orthorhombic Ga2AlN3 [Cmc2_1], C_N defect; the study of a defect (r2SCAN+rVV10, against HSE06's band edges); E_form (mid-gap Fermi level, growth conditions favoring the defect): 2.16 eV
trigonal Zr3O [P321]; DFT-PBEsol; volume per atom: 17 A^3/atom [expt.: Zr3O (R-3c): volume = 17.83 Å³/atom (diffraction)]
2H-moly disulfide [P6_3/mmc]; r2SCAN+rVV10; shear elastic modulus: 33 GPa; elastic modulus: 83 GPa [expt.: Young's modulus = 330 GPa (suspended thin sheets, average)]
Ni2CuZn [P4/mmm]; DFT-r2SCAN (remark: the magnetic order is undecided); maximum magnetic moment on an individual atom: 0.48 μB; magnetic polarization J: 0.17 T; absolute DOS spin polarization at EF: 61 %; energy gain of the FM state over the most stable alternative spin configuration: 2 meV per magnetic atom
tetragonal Ta3Pd4 [P4/mmm], C_i defect; DFT-r2SCAN; C–host binding energy for a single guest atom: 0.85 eV; relaxation volume of one C interstitial: 6.7 Å^3; change in total magnetization of the cell upon insertion of one C atom: 0.00 μB
orthorhombic Zr2O(AsO4)2 [Cmce], start: r²SCAN, carriers: electrons; G0W0@r2SCAN, with spin-orbit coupling where it matters, at 300 K; G0W0 electron density-of-states effective mass: 5.16 mₑ
Ti2TaO2N [P3121], (20-21) surface; DFT-r2SCAN; surface energy: 2.3 J m-2
orthorhombic Zr2Mn2FeSi [Cmcm]; DFT-r2SCAN; average energy of a set of vacancies: 2.74 eV
tetragonal Li7CuGa8Te16 [P-4]; DFT-r2SCAN; electronic part of the relative permittivity at the r²SCAN level: 7.21
rhombohedral Sr16Ti15PoO48 [R-3]; DFT-HSE06; density: 5.34 g/cm³; ΔE vs. competing phases: 21 meV/atom
Y2CBr2 [R-3m]; rev-vdW-DF2; enthalpy of formation: -1.4 eV/atom
monoclinic Sr3BrCl5 [C2/m]; r2SCAN+U, scaled to measurement; Mn²⁺ emission energy (r2SCAN+U): 2.12 eV
ScNb3O6 [P6322]; DFT-HSE06; computed direct band gap: 1.91 eV; computed band gap including spin-orbit coupling: 1.86 eV
monoclinic Sr11Sb4Te5 [Cc]; r2SCAN+rVV10; shear elastic modulus: 21 GPa; elastic modulus: 52 GPa
beta-trisilicon tetranitride (11-20); DFT-r2SCAN; electron affinity (semilocal DFT): 1.06 eV; ionization energy (IE) calculated with a semilocal XC functional: 6.06 eV [expt.: Si3N4 (amorphous): electron affinity = 2 eV]
(COS)(CO2)7 [R3], (11-23) surface; r2SCAN+rVV10; surface energy: 0.1 J m-2